First-principles data

La3YO6 (P3m1) | DFT-PBEsol | lowest optical-branch frequency at the BZ center (negative for an imaginary mode) 65.78 cm⁻¹ | κ_l,avg (300 K) 2.727 W/(m K) | lattice thermal conductivity perpendicular to the c axis at 300 K 2.824 W/(m K) | c-axis component of the lattice thermal conductivity tensor at 300 K 2.534 W/(m K) | mean κ_lat of the monoisotopic crystal at T = 300 K 2.728 W/(m K)
AlGaSc2N4 (C2/m), at 2 GPa | DFT-r2SCAN | lattice parameter a 10.01 Å | lattice parameter b 3.071 Å | cell parameter along the c axis 5.320 Å | density 5.007 g cm⁻³ | mean nearest-neighbour (NN) spacing 2.121 Å | shortest bond length from Ga to its first coordination sphere 2.138 Å
fluorite-type CoSi2, +2.25% shear strain between [110] and [001] | HSE03 (remark: without LO-TO splitting) | ω_max(Γ) 354 cm⁻¹
Hf2ZrCN2 (Imm2) | DFT-HSE06 | computed bandgap 0.00 eV
CdSr2Sb2 (Cmc21), on the lattice of Sr2MgSb2 | mBEEF | computed lowest direct bandgap 0.982 eV
In2AgAuCu (P3m1) | DFT-PBEsol | B_0 95 GPa
SnMg2S3O (Cm), +5.4% shear strain between [001] and [010] | DFT-r2SCAN | E_strain 3.997 meV atom⁻¹ | shear component of the stress tensor 1.104 GPa
Hf2GeN4 (I-42d) | DFT-PBEsol (remark: doubtful: the cell and its end members may not have kept one structure) | energy relative to the composition-weighted average of Hf3N4 and Ge3N4 in their I-43d forms 91.79 meV atom⁻¹
Co8Pd (I4/mmm), +3% biaxial strain in the (001) plane, other dimensions held | MEAM (force field) (remark: without LO-TO splitting) | ω_max(Γ) 268 cm⁻¹
Hf3SrBa2O9 (P-3m1) | OFR2 | atomic volume 14.1 Å³ per atom
2H delafossite AlCuO2, +1.6% biaxial strain in the (10-10) plane, other dimensions held | DFT-PBEsol | lowest optical-branch frequency at the BZ center (negative for an imaginary mode) 82.28 cm⁻¹
TaY3Se7 (Cmcm) | DFT-PBEsol (remark: doubtful) | conduction-band effective mass 0.46 m_0
YScV2O8 (I-4) | HSEsol (remark: doubtful: it includes the strain energy of another functional's geometry) | energy relative to the composition-weighted average of ScVO4 and YVO4 in their I41/a forms 12.17 meV atom⁻¹
MgLaPt2Al2 (P-3m1) | DFT-r2SCAN | average DOS within approximately ±0.2 eV of the Fermi level 0.554 states/eV per atom | orientationally averaged unscreened plasma frequency 4.534 eV | Drude ħω_p (ab-plane component) 5.263 eV | unscreened plasma frequency along c 2.506 eV | product of resistivity and electron mean free path, averaged over directions 14.52 10⁻¹⁶ Ω m² | ρλ perpendicular to the c-axis 11.39 10⁻¹⁶ Ω m²
Ga2Ni2YC (P4/mmm) | DFT-PBEsol | B_0 154 GPa
Nb2Ta (C2/m), +0.5% uniaxial strain along [100] | DFT-r2SCAN | computed bandgap 0.00 eV
Pd3Ba2P (Pmm2) | DFT-HSE06 | average DOS within approximately ±0.2 eV of the Fermi level 0.424 states/eV per atom
La6AsP3Se2 (C2) | DFT-r2SCAN | shortest bond length from La to its first coordination sphere 2.984 Å | longest center-to-vertex distance in the La coordination polyhedron 3.128 Å
SrPt2GeAl (I-4m2) | HSE03 | lowest optical-branch frequency at the BZ center (negative for an imaginary mode) 91.36 cm⁻¹
AsGaO2S (P4mm) | DFT-PBEsol | reciprocal of the direction-averaged inverse hole effective mass 0.541 m_0
PtRh2ScB (P4/mmm) | rev-vdW-DF2 | ΔH_f -0.78 eV/atom
Ca4AgZn (P4/mmm) | DFT-r2SCAN | room-temperature resistivity 17.9 μΩ cm
AlYMgGe2 (P3m1) | HSE03 (remark: without LO-TO splitting) | ω_max(Γ) 300 cm⁻¹
Na2AgAsO4 (I-4) | DFT-r2SCAN | mean clamped-ion dielectric constant 3.063 | isotropically averaged refractive index n(λ → ∞) 1.750 | birefringence (n_e − n_o) -0.040
TiNbTa2S8 (Pmm2) | TM | total magnetic moment per atom 0.07 μB per atom
GaIn4P3As2 (R3m), +3% uniaxial strain along [11-20], other dimensions held | N12 (remark: doubtful: the gap is so narrow that the bands may be crossed or inverted) | computed lowest direct bandgap 0.072 eV
Pb2CaSrTeSeS2 (Pm) | DFT-PBEsol | mean clamped-ion dielectric constant 8.758 | isotropically averaged refractive index n(λ → ∞) 2.959
chalcopyrite MgSiAs2, +5.4% shear strain between [001] and [100] | DFT-PBEsol | computed lowest direct bandgap 0.925 eV; vs lab value: unstrained MgSiAs2 (I-42d): band gap = 1.83 eV
Pb4SbBiO (I4mm) | DFT-r2SCAN | average DOS within approximately ±0.2 eV of the Fermi level 0.166 states/eV per atom
Ga3Cu2 (P-3m1) | r2SCAN+D3(BJ) | average DOS within approximately ±0.2 eV of the Fermi level 0.356 states/eV per atom
Cd2SiO4 (I-42d) | PET-OMat-S (machine-learned potential) | atomic volume 14.4 Å³ per atom
CdCN2 (R-3m), +3% biaxial strain in the (11-20) plane | DFT-PBEsol | computed bandgap 1.99 eV